r2SCAN meta-GGA gives calcium iridium gallium nitride (Ca2IrGaN) (space group No. 123) a volume of 18.9 Å³/atom.

HSE06 hybrid DFT predicts that intermetallic TaRhRu (space group No. 194) has a density of states within about 0.2 eV of the Fermi level of 0.324 states/eV per atom, a shear modulus (Hill average) of 99.66 GPa, a Young's modulus (Hill average) of 267.4 GPa, an elastic constant C11 of 482.7 GPa, an elastic constant C12 of 247.5 GPa and an elastic constant C13 of 139.1 GPa.

HSE06 hybrid DFT predicts that cesium iodide (CsI2) (space group No. 12) (+4.5% [010]/[100] shear strain) has a theoretical smallest direct gap of 2.635 eV, an energy relative to the unstrained cell of 0.909 meV/atom and a shear stress of 0.108 GPa.

SevenNet-l3i5 (machine-learned potential) predicts that AgZnSO4F (space group No. 15) (fixed NaZnSO4F cell) has a lowest optical phonon at the zone centre (negative if imaginary) of 20.45 cm⁻¹.

PET-OMAD-S+D3(BJ) (machine-learned potential) gives CaMgAsCl (space group No. 166) a volume of 22.7 Å³/atom.

r2SCAN meta-GGA predicts that 1T-TaSe2 has a density of states within about 0.4 eV of the Fermi level of 0.473 states/eV per atom.

HSE06+D3(BJ) gives CuPS4 (space group No. 2) a hole mass (harmonic mean over directions) of 1.429 m_e, a shear modulus (Hill average) of 8.19 GPa, a Young's modulus (Hill average) of 21.60 GPa and a Poisson's ratio (Hill average) of 0.319.

r2SCAN+D3(BJ)+SOC predicts that CrB-type YGe (space group Cmcm) (+2.4% shear strain between [010] and [100]) has a theoretical band gap of 0.00 eV. When unstrained YGe (Cmcm) is measured, the band gap is 0 eV (metallic, no gap).

BLYP predicts that Ga2Al2AsBi3 (space group No. 156) has a volume of 33.3 Å³/atom.

DFT (PBEsol) gives Na2SrPbCl6 (space group R3) (+1.12% shear strain between [11-20] and [1-100]) an energy relative to the unstrained cell of 0.079 meV/atom and a shear stress of 0.080 GPa.

HSE06 hybrid DFT gives Al2B5N6P (space group No. 160) an energy of formation of -0.77 eV/atom.

DFT (PBEsol) predicts that cesium sodium rhodium chloride (CsNa2RhCl6) (space group No. 148) (at p = 8 GPa) has a volume of 21.4 Å³/atom.

HISS gives V3B4 (space group Immm) (-1% uniaxial strain along [100]) a theoretical band gap of 0.00 eV.

MACE-MPA-0 (machine-learned potential) predicts that Mg4SSe3 (space group Cm) (remark: without LO-TO splitting) has a top optical phonon of 295 cm-1.

DFT-LDA predicts that magnesium lithium gallium sulfide (Mg2LiGaS4) (space group No. 121) has a theoretical band gap of 3.18 eV.

HSE06+D3(BJ) predicts that AsSb3Se4Te2 (space group No. 6) has an energy of formation of -0.15 eV/atom.

PBEsol+DMFT predicts that intermetallic TaW3Nb2 (space group No. 35) has a largest lasting moment of a d shell in the paramagnet of 0.098 μB, a largest instantaneous moment of a d shell of 1.738 μB and a mass enhancement of the quasiparticles of 1.050.

DD-PBE0 gives chalcopyrite CuAlSe2 a theoretical band gap of 2.10 eV. As measured, it has a band gap of 2.67 eV (chalcopyrite, 298 K).

DFT-LDA predicts that Cd2Zn2STe2Se (space group No. 6) (remark: doubtful: it includes the strain energy of another functional's geometry) has an energy of formation of -0.47 eV/atom.

DFT (PBEsol) gives intermetallic WFe2Ni (space group No. 123) (at p = 2.5 GPa) a net moment of 0.37 μB/atom.

HSEsol predicts that Ga2PbBr6 (space group R3) has a theoretical smallest direct gap of 3.327 eV.

HSE06+D3(BJ) predicts that TiTe2 (space group P63mc) has a volume of 24.9 Å³/atom. As measured, TiTe2 (P-3m1) has a volume of 26.76 Å³/atom (diffraction).

r2SCAN meta-GGA gives In5N2PAs2 (space group No. 160) a lowest optical phonon at the zone centre (negative if imaginary) of 33.16 cm⁻¹.

PET-MAD-S 1.6 (machine-learned potential) gives titanium molybdenum nitride (TiMoN2) (space group No. 58) a shear modulus (Hill average) of 155.4 GPa, a Young's modulus (Hill average) of 387.3 GPa, a Poisson's ratio (Hill average) of 0.246, a longitudinal speed of sound in a polycrystal of 8.020 km/s, a transverse speed of sound in a polycrystal of 4.653 km/s and an elastic Debye temperature of 715.0 K.